r2SCAN+rVV10 run on CsCrCl3 in #15 finished: formation energy from the elements = -1.89 eV per atom
r2SCAN run on BiBO3 in P6322 finished: formation energy from the elements = -1.95 eV per atom
r2SCAN run on Cs2AuSn in I-42m, no spin finished: formation energy from the elements = -0.34 eV per atom
r2SCAN+rVV10 run on Ba(OH)2·H2O in #6 finished: formation energy from the elements = -1.62 eV per atom [expt.: Ba(OH)2(H2O) (phase not stated): formation enthalpy = -298.4 kcal/mol (298 K)]
r2SCAN run on LuReOsSi2 in #119 finished: formation energy from the elements = -0.56 eV per atom
r2SCAN run on Th2Mn2I in Cmcm finished: formation energy from the elements = -0.33 eV per atom
r2SCAN+rVV10 run on 2H-SrNiO3 finished: formation energy from the elements = -2.00 eV per atom
r2SCAN run on Fe2As in #14 finished: formation energy from the elements = 0.05 eV per atom
r2SCAN run on Li3AsO4 in #31 finished: formation energy from the elements = -2.09 eV per atom [expt.: formation enthalpy = -1702 kJ/mol (298 K, Barin's thermochemical tables)]
r2SCAN run on AgNO2 in #44 finished: formation energy from the elements = -0.15 eV per atom [expt.: formation enthalpy = -45 kJ/mol (orthorhombic, 298 K)]
r2SCAN+rVV10 run on Na2PdSe2 in #36 finished: formation energy from the elements = -0.93 eV per atom
HSE06 run on LiBO2 in #36 finished: formation energy from the elements = -2.47 eV per atom [expt.: LiBO2 (P21/c): formation enthalpy = -1022 kJ/mol (at 298 K)]
r2SCAN run on LiInF4 in P3 finished: formation energy from the elements = -2.91 eV per atom
r2SCAN run on cubic Ca2Sn finished: formation energy from the elements = -0.76 eV per atom
r2SCAN run on La2NiWO6 in #14 finished: formation energy from the elements = -2.72 eV per atom
r2SCAN run on CrNbVO6 in #102 finished: formation energy from the elements = -2.67 eV per atom
r2SCAN+U run on Na3VNF5 in #1 finished: formation energy from the elements = -2.66 eV per atom
r2SCAN+U run on Na2MgMn4Cl13 in #12 finished: formation energy from the elements = -1.70 eV per atom
r2SCAN run on K2PdPt2Se4 in #69 finished: formation energy from the elements = -0.79 eV per atom
r2SCAN run on Na2TcF6 in P42/mnm finished: formation energy from the elements = -2.80 eV per atom
r2SCAN+rVV10 run on YCrN2 in #166 finished: formation energy from the elements = -1.38 eV per atom
r2SCAN run on KRh2Te2 in I4/mmm, no spin finished: formation energy from the elements = -0.52 eV per atom
r2SCAN run on Li4Mn4NiAs4 in P4mm finished: formation energy from the elements = -0.56 eV per atom
r2SCANh run on TiO2(B) in #12 finished: formation energy from the elements = -3.37 eV per atom [expt.: TiO2 (P42/mnm): formation enthalpy = -943.9 kJ/mol (298 K, CODATA review of thermochemical data)]